HSE06@PBE run on BiSbBr6, two-dimensional structure finished: calculated smallest direct gap = 3.416 eV
DFT (PBEsol) run on monoclinic GePb4C (Cm) finished: density = 8.835 g/cm³, mean distance to the nearest neighbour = 2.372 Å, lattice constant a = 14.26 Å, lattice constant b = 3.525 Å, lattice constant c = 8.223 Å, β of the conventional cell = 123.8 °
DFT (PBEsol) run on Ba8Bi4OH2 (I4/mmm) finished: density = 6.371 g/cm³, mean distance to the nearest neighbour = 2.932 Å, lattice constant c = 37.92 Å, mean distance from the Bi site to its first shell of neighbours = 3.752 Å; vs measured: a = 5.191, c = 38.376 Å (X-ray diffraction)
PET-OMAD-S (machine-learned potential) run on GeSc2Se2Te2 (Imm2), -3.6% uniaxial strain along [001] finished: volume = 24.7 Å³/atom
rev-vdW-DF2 run on monoclinic NbW3S8 (Cm) finished: calculated band gap = 0.00 eV
rSCAN run on γ-P3N5 (Imm2), -1.2% biaxial strain in the (001) plane finished: mean electron effective mass = 0.92 m_e
SCAN run on orthorhombic RhCo11 (Pmm2), at 20 GPa finished: density of states within about 0.4 eV of the Fermi level = 0.750 states/eV per atom, spin polarisation near the Fermi level = -59.21 %, largest spin moment on one atom = 1.794 μB
DFT-LDA run on β-InSe (P63/mmc) finished: bulk modulus = 29 GPa; vs measured: InSe (3-layer polytype, R3m): bulk modulus 35 GPa (ultrasonic measurement)